Computed values

With DFT (PBEsol), we obtain for NaLiS2 (sodium lithium sulfide) (P63/mmc) (+1.6% uniaxial strain along [1-100]) a volume of 19.2 Å³/atom.

With PET-MAD-S 1.6 (machine-learned potential), we obtain for In4GaN5 (R-3m) a volume of 12.0 Å³/atom.

Calculations on ZrTi4N5 (zirconium titanium nitride) (Immm) (+2% biaxial strain in the (001) plane) with DFT (r2SCAN) yield a volume of 10.4 Å³/atom.

With DFT (PBEsol), we obtain for MgO (Fm-3m) a volume of 9.4 Å³/atom. Experimentally, it has a volume of 9.35 Å³/atom (300 K, diffraction).

Calculations on LiMgAs (lithium magnesium arsenide) (F-43m) with SevenNet-l3i5 (machine-learned potential) yield a volume of 20.0 Å³/atom.

Calculations on intermetallic AuIn2 (Fm-3m) (+1% biaxial strain in the (001) plane) with MACE-MPA-0 (machine-learned potential) yield a volume of 25.2 Å³/atom. Experiment gives unstrained AuIn2 (Fm-3m) a volume of 22.91 Å³/atom (diffraction).

With SevenNet-0+D3(BJ) (machine-learned potential), we obtain for W2SSeTe2 (P3m1) a volume of 21.5 Å³/atom.

Calculations on intermetallic In5Sn (C2/m) (+1.5% biaxial strain in the (010) plane) with PET-OMat-S (machine-learned potential) yield a volume of 28.2 Å³/atom.